* Pb$_{3}$Te$_{2}$I$_{2}$ [C2/m]: r²SCAN+rVV10 V$_{zz}$(Te) -7.73 ×10²¹ V/m², EFG asymmetry parameter η at the Te site 0.13, V$_{zz}$(I) 12.1 ×10²¹ V/m², EFG asymmetry parameter η at the I site 0.29, modulus of the iodine nuclear quadrupole coupling e²Qq/h 202 MHz, frequency of the uppermost I NQR line 59.6 MHz
* BaMg$_{6}$Al$_{2}$ [P4/mmm]: DFT-r2SCAN V$_{zz}$(Ba) 4.55 ×10²¹ V/m², EFG asymmetry parameter η at the Ba site 0.00, modulus of the barium nuclear quadrupole coupling e²Qq/h 26.0 MHz, frequency of the uppermost Ba NQR line 13.0 MHz, V$_{zz}$(Al) 0.84 ×10²¹ V/m², EFG asymmetry parameter η at the Al site 0.00
* BiFeSbO$_{6}$ [P312]: r²SCAN+U V$_{zz}$(Bi) -5.89 ×10²¹ V/m², EFG asymmetry parameter η at the Bi site 0.00, modulus of the bismuth nuclear quadrupole coupling e²Qq/h 60.1 MHz, frequency of the uppermost Bi NQR line 10.0 MHz, V$_{zz}$(Fe) 2.37 ×10²¹ V/m², EFG asymmetry parameter η at the Fe site 0.00
* Ca4YTe5 [I4/mmm]: r²SCAN+rVV10 V$_{zz}$(Y) -2.27 ×10²¹ V/m², EFG asymmetry parameter η at the Y site 0.00
* NaLi$_{2}$VS$_{4}$ [I$\bar{4}$2m]: DFT-r2SCAN V$_{zz}$(Na) 0.84 ×10²¹ V/m², EFG asymmetry parameter η at the Na site 0.00, modulus of the sodium nuclear quadrupole coupling e²Qq/h 2.12 MHz, frequency of the uppermost Na NQR line 1.06 MHz, V$_{zz}$(Li) 0.064 ×10²¹ V/m², EFG asymmetry parameter η at the Li site 0.00
* RaZnP$_{2}$O$_{7}$ [P$\bar{1}$]: DFT-r2SCAN V$_{zz}$(Ra) -15.5 ×10²¹ V/m², EFG asymmetry parameter η at the Ra site 0.58, V$_{zz}$(Zn) -5.64 ×10²¹ V/m², EFG asymmetry parameter η at the Zn site 0.99, modulus of the zinc nuclear quadrupole coupling e²Qq/h 16.6 MHz, frequency of the uppermost Zn NQR line 4.41 MHz
* SrB$_{2}$O$_{4}$ [Pbcn]: DFT-r2SCAN V$_{zz}$(Sr) 1.71 ×10²¹ V/m², EFG asymmetry parameter η at the Sr site 0.58, modulus of the strontium nuclear quadrupole coupling e²Qq/h 12.6 MHz, frequency of the uppermost Sr NQR line 2.04 MHz, V$_{zz}$(B) 2.54 ×10²¹ V/m², EFG asymmetry parameter η at the B site 0.54
* 3R-NbSe$_{2}$: r²SCAN+rVV10 V$_{zz}$(Nb) -7.84 ×10²¹ V/m², EFG asymmetry parameter η at the Nb site 0.00, modulus of the niobium nuclear quadrupole coupling e²Qq/h 60.7 MHz, frequency of the uppermost Nb NQR line 10.1 MHz; vs lab value: NbSe2 (P63/mmc): quadrupole coupling = 62 MHz (for Nb, roughly, for ⁹³Nb, above the charge-density-wave transition, by nuclear magnetic resonance)